DFT-LDA predicts that CoNiGeSi (P4mm, tetragonal) (+3% biaxial strain in the (100) plane, other dimensions held) has a calculated band gap of 0.00 eV.
PBE0 gives 2H-WSe2 (-0.75% biaxial strain in the (0001) plane) a calculated band gap of 2.18 eV. As measured, WSe2 (P63/mmc) has a band gap of 1.2 eV (n-type).
HSE06 hybrid DFT gives CuZn2InSe4 (I-42m, tetragonal) (at 1 GPa) a calculated band gap of 1.35 eV.
DFT (PBEsol) predicts that Ga2TeSe (R-3m, rhombohedral) (+1% biaxial strain in the (11-20) plane) has a calculated band gap of 0.00 eV. Measurements on GaTe0.5Se0.5 (alloy, monoclinic, C2/m) find a band gap of 1.8 eV (nanostructure, photoluminescence).
DFT (PBEsol) gives Li3FeN2 (Ibam) (+2.4% uniaxial strain along [010], other dimensions held) a calculated band gap of 0.00 eV.
HSE06@PBE predicts that Ga5AlP4As2 (Cm, monoclinic) (-4.5% biaxial strain in the (100) plane) has a calculated band gap of 1.57 eV.
HSE06@PBE gives YF3 (Pnma) (+4.5% biaxial strain in the (001) plane, other dimensions held) a calculated band gap of 9.27 eV.
DFT (PBE) predicts that CoPtNi4Cu2 (P3m1, trigonal) (at 7.5 GPa) has a calculated band gap of 0.00 eV.
revPBE+D3(BJ) predicts that sinoite (Si2N2O) (at 10 GPa) has a calculated band gap of 5.66 eV.
DFT-LDA predicts that Zn3S2Se (P31m, trigonal) has a calculated band gap of 1.59 eV.
PBE0@PBE gives AlPO4 (I-4, tetragonal) a calculated band gap of 8.33 eV. As measured, AlPO4 (phase not stated) has an optical gap of 8.1 eV.
HSE06 hybrid DFT gives Sn2GeSi5 (Cmm2, orthorhombic) a calculated band gap of 0.70 eV.
PBE+D3 gives Cd3SeTe2 (Cm, monoclinic) a calculated band gap of 0.52 eV.
HSE06@PBE predicts that Na6AsPS4Se4 (P1, triclinic) (+0.5% biaxial strain in the (001) plane) has a calculated band gap of 1.98 eV.
HSE06@PBE gives MgCd2SnO4 (Amm2) a calculated band gap of 1.16 eV.
DFT-LDA gives Zn3InGaO6 (R3m) (+3% uniaxial strain along [0001], other dimensions held) a calculated band gap of 0.66 eV. Experiment gives Zn3InGaO6 (amorphous) an optical gap of 2.95 eV (298 K, nominal target composition, film Zn content differs, Tauc plot).